| Crystal | Symmetry | System | Functional | Remark | Result | experiment |
|---|---|---|---|---|---|---|
| 4H-zinc sulfide | - | +5.4% shear strain between [0001] and [1-100] | vdW-DF2 | - | electron band mass 0.14 mₑ | unstrained ZnS (phase not stated): electron mass = 0.28 m_e (at Γ) |
| Nb2Co4Al3 | P-3m1 | - | HSEsol | - | magnetic moment per atom 0.75 μB/atom | - |
| Zr2NbSn2Se10 | P3m1 | - | hybrid DFT (HSE06) | - | computed band gap 0.00 eV | - |
| strontium manganite | R-3c | spins ferromagnetic | hybrid DFT (HSE06) | doubtful | computed band gap 0.67 eV | SrMnO3 (4H hexagonal perovskite, P63/mmc): band gap = 2.5 eV (film, UV-Vis transmission) |
| BiGaSO6 | P312 | - | DFT (PBEsol) | without LO-TO splitting | highest optical phonon frequency at Γ 730 cm^-1 | - |
| CoPdAs | F-43m | - | DFT (PBEsol) | - | power reflection coefficient at 589 nm 40.25 %; extinction coefficient k at 589 nm 2.101; extinction coefficient k at 193 nm 1.372 | - |
| Sb3S4 | P63/m | - | PET-OMAD-S (machine-learned potential) | - | Hill-averaged shear modulus G_H 16.45 GPa; aggregate Young's modulus Y (VRH) 43.05 GPa; second-order elastic constant C11 54.97 GPa; second-order elastic constant C12 20.25 GPa; second-order elastic constant C13 33.70 GPa; second-order elastic constant C33 54.42 GPa | - |
| C9H9ClO3 | P21 | at 0.5 GPa | rVV10 | without LO-TO splitting | highest optical phonon frequency at Γ 3148 cm^-1 | - |
| Mn3Pd4In | I4/mmm | - | DFT (r2SCAN) | not the ground state | magnetic moment per atom 1.70 μB/atom | - |
| MnNi6In | P4/mmm | - | hybrid DFT (HSE06) | doubtful: it includes the strain energy of another functional's geometry | formation enthalpy -0.18 eV/atom | - |
| B8 barium oxide | - | - | MS0 | - | electron band mass 0.56 mₑ | BaO (phase not stated): electron mass = 0.59 m_e (600 K, Hall mobility) |
| C5N4 | R3c | +3% biaxial strain in the (11-20) plane | r2SCAN+D3(BJ) | doubtful | electron band mass 2.23 mₑ | - |
| Y3PdIn5 | P-62m | +1.5% uniaxial strain along [1-100], other dimensions held | HISS | - | computed band gap 0.00 eV | - |
| In3S4 | Fd-3m | +1% uniaxial strain along [001], other dimensions held | DFT (PBEsol) | - | DOS near E_F (about ±0.4 eV) 0.329 states/eV per atom; strain energy 0.428 meV atom⁻¹; uniaxial stress (tension positive) 0.723 GPa | - |
| CdSbSe2Cl | C2/m | - | r2SCAN+D3(BJ)-ATM | - | formation enthalpy -0.70 eV/atom | - |
| C6H8Cl6Cu2N4 | P-1 | -2.4% biaxial strain in the (001) plane, other dimensions held | r2SCAN+D3(BJ) | not the ground state; doubtful | electron band mass 2.82 mₑ | - |
| InSbSSe2 | P3m1 | -0.5% uniaxial strain along [11-20] | M05-2X | - | strong-absorption edge at α = 10 × 10⁴ cm⁻¹ 3.653 eV; power reflection coefficient at 589 nm 27.18 %; index of refraction at 589 nm 3.178; extinction coefficient k at 589 nm 0.000; index of refraction at 193 nm 2.283; extinction coefficient k at 193 nm 3.445 | - |
| Al7PSb6 | I-4m2 | - | MS0 | - | formation enthalpy -0.30 eV/atom | - |
| Na2Zn2AsP | P-4m2 | - | DFT (PBEsol) | - | formation enthalpy -0.23 eV/atom | - |
| open-framework silicon (Si24) | - | -0.8% uniaxial strain along [001] | hybrid DFT (HSE06) | - | distance from Si to its farthest first-shell neighbor 2.368 Å; ⟨ε_⊥⟩ 0.145 % | - |
| C16H22Br6F2As2Sn | P-1 | - | rev-vdW-DF2 | doubtful: the cell isn't fully relaxed | V/N 13.8 Å³/atom | - |
| ScIr2Co | P4/mmm | - | DFT (PBEsol) | - | DOS near E_F (about ±0.2 eV) 1.158 states/eV per atom; mean carrier speed at the Fermi energy 3.343 10⁵ m/s; spin polarization ratio near the Fermi energy -18.82 %; maximum site-projected spin moment 0.552 Bohr magnetons | - |
| MnSbS2Br | C2/m | - | DFT (PBEsol) | doubtful: the gap is so narrow that the bands may be inverted | direction-averaged hole mass m_h (harmonic mean) 0.721 mₑ | - |
| K2HgTiSe4 | I-42m | - | DFT (PBEsol) | - | frequency of the lowest Γ-point optical mode (negative values denote imaginary frequencies) 42.32 cm^-1; ε_∞ (isotropic average) 6.758; long-wavelength refractive index n_∞ averaged over polarisation directions 2.600 | - |